First-principles data

| Compound | Symmetry | Case | Method | Result | observed |
|---|---|---|---|---|---|
| Au$_2$CrO$_2$ | P$\bar{3}$m1, No. 164 | (0001)-plane biaxial strain: -0.5% | hybrid DFT (HSE06) | spin polarisation near the Fermi level 77.22 %; largest spin moment on one atom 2.573 μB; energy relative to the unstrained cell 0.631 meV/atom; mean in-plane stress, positive in tension -1.462 GPa | - |
| BaHfAs2O8 | P-3 | - | HSE06+BSE | binding energy of the lowest direct exciton 1.142 eV; energy of the lowest bright exciton 4.956 eV; refractive index at 589 nm with excitons 1.864 | - |
| Ta$_3$Nb$_3$CN$_2$ | P3m1, No. 156 | - | PBEsol+DMFT | largest lasting moment of a d shell in the paramagnet 0.046 μB; largest instantaneous moment of a d shell 1.688 μB; mass enhancement of the quasiparticles 1.050 | - |
| TiTaPdAl$_3$ | Amm2, No. 38 | - | r2SCAN+D3(BJ)-ATM | density of states within about 0.2 eV of the Fermi level 0.417 states/eV per atom | - |
| CaCd$_2$Ga$_2$N$_4$ | Cm, No. 8 | - | DFT-PBEsol | shear modulus (Hill average) 51.77 GPa; Young's modulus (Hill average) 135.9 GPa; Poisson's ratio (Hill average) 0.313; longitudinal speed of sound in a polycrystal 5.525 km/s; transverse speed of sound in a polycrystal 2.885 km/s | - |
| ordered Mg$_{0.25}$Hg$_{0.25}$Zn$_{0.5}$S | R3m, No. 160 | (0001)-plane biaxial strain: +2.4% | r2SCAN+D4 | energy relative to the unstrained cell 8.938 meV/atom; mean in-plane stress, positive in tension 2.700 GPa | - |
| ordered RbLiMg$_{0.5}$Zn$_{0.5}$Se$_2$ | C222, No. 21 | - | MACE-MPA-0 (machine-learned potential) | elastic Debye temperature 213.9 K | - |
| CaHfN$_2$ | P4/nmm, No. 129 | - | r2SCAN+SOC | volume 15.7 Å³ per atom | - |
| ScGaAl2N4 | Pm | -1% biaxial strain in the (100) plane | HSE06+BSE | refractive index at 589 nm with excitons 2.425 | - |
| ordered In$_{0.8}$Al$_{0.2}$P$_{0.8}$As$_{0.2}$ | Imm2, No. 44 | - | GFN1-xTB (tight binding) | volume 25.5 Å³ per atom | - |
| hexagonal Gd$_2$O$_3$ | - | (10$\bar{1}$0)-plane biaxial strain: -1.2% | hybrid DFT (HSE06) | largest spin moment on one atom 6.921 μB; energy relative to the unstrained cell 1.708 meV/atom; mean in-plane stress, positive in tension -1.616 GPa | - |
| Rb$_2$KTlI$_4$ | P2/m, No. 10 | - | DFT (r2SCAN) | formation energy -1.60 eV per atom | - |
| TiNbCu$_4$Al$_2$ | Pmm2, No. 25 | - | LAK | density of states within about 0.2 eV of the Fermi level 0.653 states/eV per atom | - |
| PdCu | R-3m | - | DFT-PBEsol | calculated band gap 0.00 eV | PdCu (Pm-3m): band gap 0 eV (metallic, no gap) |
| SrNaN | I4mm | - | DFT-PBEsol | volume 17.2 Å³ per atom | - |
| Zr$_6$CdGa | Pm$\bar{3}$, No. 200 | - | TM | formation energy -0.22 eV per atom | - |